## MnAu2 [#139], substitutional silver on the gold site (Ag_Au), substituted fraction x = 1/18
DFT (r2SCAN) results
density of states within about 0.4 eV of the Fermi level: 0.327 states/eV per atom
spin polarisation near the Fermi level: -9.60 %
net spin moment of the cell: 38.03 μB
largest spin moment on one atom: 4.169 μB

## TaNbAsP [#8]
r²SCANh results
remark: doubtful: it includes the strain energy of another functional's geometry
energy of mixing from TaNbP2 and TaNbAs2 in the Cm structure: 9.127 meV/atom

## MnP-type PdSi [Pnma], (100) surface, 5.6 Å film
DFT (PBEsol) results
surface energy: 1.8 J/m2

## TiO2 [C2221], neutral O vacancy (site 1 of 3), 36-atom cell
DFT (PBE) results
mean outward shift of the defect site's first shell of neighbours: -0.148 Å
largest shift of a host atom: 0.216 Å

## Ti3Pd5 [P4/mmm]
PW91 results
density of states within about 0.4 eV of the Fermi level: 0.820 states/eV per atom

## MgCuAl2 [Cmcm], (001) surface, 7.1 Å film
DFT (PBEsol) results
density of states within about 0.2 eV of the Fermi level: 0.510 states/eV per atom

## Zn5S4Te [I-4m2], (100) surface, 3.9 Å film
DFT (PBE) results
remark: doubtful: it includes the strain energy of another functional's geometry
surface energy: 0.3 J/m2

## MoRuN2 [P63/mmc], (11-20) surface, 5.7 Å film
optB88-vdW results
remark: doubtful: it includes the strain energy of another functional's geometry
surface energy: 2.1 J/m2

## Cd4SSeTe2 [Cm], (010) surface, 11.0 Å film
DFT (PBEsol) results
mean distance to the nearest neighbour: 2.598 Å
distance between the film's outermost nuclei: 9.634 Å
shortest distance between two atoms: 2.456 Å

## ordered Si0.5Ge0.5 [#6], neutral hydrogen interstitial (H_i), 32-atom supercell, Ge-rich conditions
DFT (PBE) results
defect formation energy: 1.4 eV

## ScGe2SbTe5 [#156], neutral tellurium-on-antimony antisite (Te_Sb), 36 atoms per supercell, pure elements as reference
rev-vdW-DF2 results
defect formation energy: 1.1 eV

## BeZn2S2Te [#44], (010) facet, 3.9 Å thin film
PBE+D3(BJ) results
ionization energy: 4.7 eV

## GaBO2S [#46], (010) facet, 13.5 Å thin film
DFT (PBE) results
remark: doubtful: it includes the strain energy of another functional's geometry
surface energy: 0.4 J/m2

## rhombohedral Bi [#166], (11-20) facet, 6.9 Å thin film
DFT (r2SCAN) results
remark: doubtful: it includes the strain energy of another functional's geometry
surface energy: 0.4 J/m2
observed: Bi (phase not stated): mean surface energy = 0.55 J/m² (523 K, approximate value)

## In5Al2N7 [#5], neutral indium vacancy (V_In) (site 1 of 3), 28-atom supercell
DFT (PBEsol) results
mean outward shift of the defect site's first shell of neighbours: 0.207 Å
largest shift of a host atom: 0.251 Å

## LaYSi [#139], (100) facet, 4.4 Å thin film
optB88-vdW results
remark: doubtful: it includes the strain energy of another functional's geometry
surface energy: 1.0 J/m2

## L12 PdPt3
DFT (PBEsol) results
remark: doubtful
density of states within about 0.4 eV of the Fermi level: 1.506 states/eV per atom
energy of mixing from Pt and Pd in the Fm-3m structure: -21.96 meV/atom

## Ti4CN3 [#166]
DFT (PBEsol) results
lattice constant a: 2.989 Å
lattice constant c: 29.32 Å

## CdCl2-type CoCl2 [#166]
DFT (LDA) results
volume: 18 Å³/atom
observed: volume = 21.09 Å³/atom (diffraction)

## ordered WSe1.5Te0.5 [#26], isolated sheet, layer number N = 1
DFT (LDA) results
calculated smallest direct gap: 1.441 eV

## RhCoAl2 [#123], substitutional nickel on the cobalt site (Ni_Co), 12.5% Ni doping
DFT (PBE) results
density of states within about 0.4 eV of the Fermi level: 0.379 states/eV per atom
spin polarisation near the Fermi level: 11.90 %
net spin moment of the cell: 2.218 μB
largest spin moment on one atom: 0.404 μB

## Sn3S5Se [#156], substitutional chlorine on the sulfur site (Cl_S) (site 1 of 5), substituted fraction x = 1/20
PBE+D3(BJ) results
calculated widest gap near the Fermi level: 0.876 eV
calculated gap between filled and empty levels: 0.000 eV

## Li2TaNbO6 [#146], substitutional magnesium on the lithium site (Mg_Li) (site 1 of 2), substituted fraction x = 1/8
DFT (PBE) results
lattice constant a: 5.202 Å
lattice constant c: 13.98 Å
mean distance from the doped site to its 6 nearest neighbours: 2.128 Å
change in volume per atom: 0.635 %

## InAl2As3 [P3m1], (11-20) surface, 6.2 Å film
PET-OMAD-S (machine-learned potential) results
surface energy: 0.7 J/m2

## ordered Ge0.75Si0.25 [#156], (11-20) facet, 5.9 Å thick hydrogen-passivated film
DFT (PBE) results
electron affinity: 3.0 eV

## Ga6As3PN2 [P1]
PET-OMat-S (machine-learned potential) results
volume: 18 Å³/atom

## Li3Bi [P63/mmc], (0001) surface, 4.3 Å film
r²SCAN+D3(BJ) results
remark: doubtful: it includes the strain energy of another functional's geometry
surface energy: 0.5 J/m2

## Ba2LaNbO6 [#12], (010) facet, 12.1 Å thin film
WC results
remark: doubtful: it includes the strain energy of another functional's geometry
surface energy: 1.1 J/m2

## Mo3Te5Se, isolated sheet
HSE06@PBE results
calculated band gap: 1.6 eV

## In4Ga2As5Sb [#156], substitutional silicon on the arsenic site (Si_As) (site 1 of 5), 6.67% Si doping
DFT (PBE) results
remark: doubtful
net spin moment of the cell: 0.456 μB
largest spin moment on one atom: 0.020 μB

## HfPtSi2 [Pmn21]
DFT (PBEsol) results
density of states within about 0.4 eV of the Fermi level: 0.343 states/eV per atom

## CdGeN2 [#156], (11-20) facet, 6.6 Å thin film
DFT (PBEsol) results
mean distance to the nearest neighbour: 1.899 Å
distance between the film's outermost nuclei: 5.615 Å
shortest distance between two atoms: 1.745 Å